{"formula": "In₂Pt", "case": "(111)-cut slab, approximately 15 Å thick", "xc": "DFT-PBEsol", "workfunction [eV]": 4.17}
{"formula": "Ge₃Si", "sg": "No. 156", "xc": "PET-OMat-S (machine-learned potential)", "ΔHf [eV/atom]": 0.02}
{"formula": "CsGaSe₃(010) surface", "sg": "No. 14", "case": "t_film = 6.4 Å", "xc": "PBE0@PBE", "electron affinity χ [eV]": 1.58}
{"formula": "SnCuO2", "sg": "P4mm", "case": "sheet, 3 layers", "xc": "PBE+D3(BJ)", "remark": "doubtful", "workfunction [eV]": 5.17}
{"formula": "NW", "sg": "No. 186", "xc": "DFT-PBEsol", "electronic density of states near the Fermi level (within about 0.4 eV) [states/eV per atom]": 0.661}
{"formula": "GeP", "sg": "No. 12", "case": "2D sheet, 1 layer thick", "xc": "DFT-PBEsol", "theoretical bandgap energy [eV]": 1.59, "lab value": "bulk GeP (C2/m): band gap 0.9 eV"}
{"formula": "alpha-cristobalite GeO2", "sg": "P41212", "case": "(001) surface, 9.1 Å film", "xc": "DFT-PBEsol", "remark": "doubtful: it includes the strain energy of another functional's geometry", "specific surface energy [J/m2]": 1.53}
{"formula": "Al₆TaTi", "sg": "No. 65", "case": "vanadium at the Ta position, 1 out of 4", "xc": "DFT-PBE", "electronic density of states near the Fermi level (within about 0.4 eV) [states/eV per atom]": 0.337}
{"formula": "cubic F₂Pb(111) surface", "case": "t_film = 13.8 Å", "xc": "DFT-PBE", "remark": "doubtful", "average nearest-neighbor distance ⟨dNN⟩ [Å]": 2.487, "extent of the slab's atomic coordinates along the surface normal [Å]": 11.61, "minimum interatomic distance [Å]": 2.447}
{"formula": "Hg₂SSe", "sg": "No. 115", "xc": "DFT (LDA)", "volumetric mass density [g cm⁻³]": 8.033, "average nearest-neighbor distance ⟨dNN⟩ [Å]": 2.560, "mean nearest-neighbour (NN) distance of selenium for a coordination number of 4 [Å]": 2.625, "mean nearest-neighbour (NN) distance of sulfur for a coordination number of 4 [Å]": 2.538}
{"formula": "ε-GaTe", "case": "2D sheet, 2-layer slab", "xc": "PET-OMat-S+D3(BJ) (machine-learned potential)", "cleavage energy Ecl [J/m2]": 0.31}
{"formula": "TiNb2TaC4", "sg": "P2/m", "xc": "DFT-r2SCAN", "cell parameter a [Å]": 5.432, "lattice constant b [Å]": 3.142, "lattice constant c [Å]": 5.445}